Benchmark for L12 ScPt3 (Pm-3m)

Formation energy: calculated: GGA-PBE -1.044 eV/atom; GGA-PBEsol -1.066 eV/atom; rVV10 -1.038 eV/atom; LDA -1.102 eV/atom; r²SCAN+rVV10 -1.116 eV/atom; PET-MAD (a learned potential that was trained on r²SCAN), at its own relaxed structure and not DFT's -1.122 eV/atom; r²SCAN -1.119 eV/atom; MACE-MPA-0 (a learned potential that was trained on PBE), at its own relaxed structure and not DFT's -1.056 eV/atom; SevenNet-0 (machine-learned potential) -1.038 eV/atom; rev-vdW-DF2 -1.076 eV/atom; MS2 -1.064 eV/atom; r²SCAN, corrected for spin-orbit coupling -1.087 eV/atom; HSE -1.192 eV/atom; r²SCAN+D3 -1.137 eV/atom | lab: -380 kJ/mol, or -0.98 eV/atom (formation enthalpy)
Lattice constant a: calculated: BEEF-vdW 4.028 Å; HSE 3.968 Å; vdW-DF-cx 3.96 Å; GGA-PBEsol 3.952 Å; PBE0 3.971 Å; HSE06+D3 3.911 Å; r²SCAN 3.978 Å; BLYP 4.079 Å; optB88-vdW 4.007 Å; LDA 3.922 Å; LAK 4.03 Å; revTPSS 3.955 Å; GGA-PBE 4.005 Å; PBE+D3 3.958 Å | lab: 3.954 Å (Cu3Au type); 3.958 Å (diffraction)
Volume: calculated: r²SCAN 15.74 Å³/atom; RPBE 16.39 Å³/atom; revTPSS 15.46 Å³/atom; LDA 15.06 Å³/atom; PBE0 15.65 Å³/atom; GGA-PBEsol 15.43 Å³/atom; PBE+D3 15.5 Å³/atom; vdW-DF3-opt2 15.73 Å³/atom; rev-vdW-DF2 15.78 Å³/atom; GGA-PBE 16.06 Å³/atom; HSE 15.62 Å³/atom; PET-OMAD-S (machine-learned potential) 15.41 Å³/atom; B3LYP 16.42 Å³/atom; HSEsol 15.26 Å³/atom | lab: 15.45 Å³/atom (diffraction); 15.50 Å³/atom (diffraction)